Q: What does DFT-PBEsol give for Hg2Mg6S7Se (P3m1)?
A: The theoretical minimum direct band gap is 1.099 eV.

Q: What does PET-MAD-S 1.6 (machine-learned potential) give for ScNbRuIn (P4mm)?
A: The K0 is 102 GPa.

Task: estimate the GFN1-xTB (tight binding) result for TiS (P-6m2) (+1.6% biaxial strain in the (11-20) plane).
Answer: average DOS within approximately ±0.2 eV of the Fermi level 2.282 states/eV per atom, average vF 0.584 10⁵ m/s and avg. in-plane stress (+ = tension) 2.804 GPa

Q: What does rVV10 give for InAlTeSe2 (Cm) (on the lattice of InAlTeS2)?
A: The avg. NN distance rNN is 2.502 Å and the average distance from the Se site to its first coordination shell is 2.403 Å.

Task: estimate the DFT-PBEsol result for Mg3Cu2In2 (R-3m).
Answer: K0 61 GPa

Q: What does DFT-HSE06 give for ZrNbC2 (P-6m2) (at 5 GPa)?
A: The theoretical Eg is 0.00 eV.

Task: estimate the PET-OMat-S (machine-learned potential) result for Hf4CrFe3 (P4/mmm).
Answer: K0 151 GPa

Q: What does PET-OMAD-S (machine-learned potential) give for Ga3AlPSb3 (R3m) (-0.5% biaxial strain in the (0001) plane)?
A: The V/N is 26.3 Å³/atom.

Task: estimate the rSCAN result for scheelite-type KTcO4 (+0.8% biaxial strain in the (001) plane).
Answer: strain energy per atom 0.103 meV/atom and avg. in-plane stress (+ = tension) 0.337 GPa

Task: estimate the DFT-PBEsol result for La2Pd2Sn (P4/mbm).
Answer: V/N 23.8 Å³/atom

Q: What does PBEsol0 give for CuAlSe2 (Fdd2)?
A: The theoretical Eg is 2.87 eV.
In experiments on CuAlSe2 (chalcopyrite, I-42d), the band gap is 2.7 eV (direct).

Task: estimate the DFT-HSE06 result for tetragonal LaVO4.
Answer: theoretical minimum direct band gap 4.679 eV

Q: What does DFT-r2SCAN give for Fe2RhCo2NiGa2 (P-4m2) (remark: without LO-TO splitting)?
A: The highest Γ-point phonon frequency is 282 cm⁻¹.

Q: What does DFT-HSE06 give for orthorhombic antiperovskite Ca3SiO (Pnma) (-0.75% uniaxial strain along [100])?
A: The lattice constant a is 6.605 Å, the unit-cell parameter b is 9.429 Å, the lattice parameter c is 6.683 Å, the mass density is 2.622 g/cm^3, the avg. NN distance rNN is 2.508 Å and the d_min(Si–first shell) is 3.099 Å.
Experiment gives Ca3SiO (Pnma) a = 6.666, b = 9.426, c = 6.676 Å (diffraction, on the paper's own axes).

Q: What does DFT-r2SCAN give for MgY (Pm-3m) (on the lattice of MgLa)?
A: The avg. NN distance rNN is 3.449 Å and the ⟨dNN⟩ (Y site, 8-fold coordination) is 3.449 Å.

Q: What does DFT-r2SCAN give for Mn3Se4 (P63/m) (no spin)?
A: The V/N is 17.8 Å³/atom.

Q: What does DFT-HSE06 give for Sr2Zn2As3 (C2/m) (-2.4% biaxial strain in the (001) plane)?
A: The theoretical Eg is 0.59 eV.

Q: What does DFT-r2SCAN give for Mg3Hg2SeTe4 (R3m) (+1% biaxial strain in the (0001) plane)?
A: The hole conductivity effective mass (directional harmonic mean) is 0.216 mₑ, the strain energy per atom is 1.520 meV/atom and the avg. in-plane stress (+ = tension) is 0.742 GPa.

Q: What does HSE06+D3 give for Ne (P63/mmc) (at 1.5 GPa) (remark: doubtful: the result may have an error that comes from the set-up or the analysis)?
A: The Hill shear modulus is 3.96 GPa, the Hill-averaged Young's modulus is 10.77 GPa, the elastic modulus C11 is 17.95 GPa and the elastic modulus C12 is 12.71 GPa.

Q: What does DFT-HSE06 give for KCdN3O6 (R3)?
A: The theoretical minimum direct band gap is 4.014 eV.

Q: What does DFT-PBEsol give for Na2HgMnCl6 (R3)?
A: The effective mass of electrons is 0.51 mₑ.

Q: What does DFT-PBEsol give for La3Au2Ga2 (C2/m)?
A: The enthalpy of formation is -0.67 eV per atom.

Task: estimate the DFT (LDA) result for Pb2MgSe3 (Immm) (+2% biaxial strain in the (001) plane).
Answer: V/N 25.9 Å³/atom

Q: What does SCAN give for CdMgSe2 (P3m1)?
A: The effective mass of electrons is 0.16 mₑ.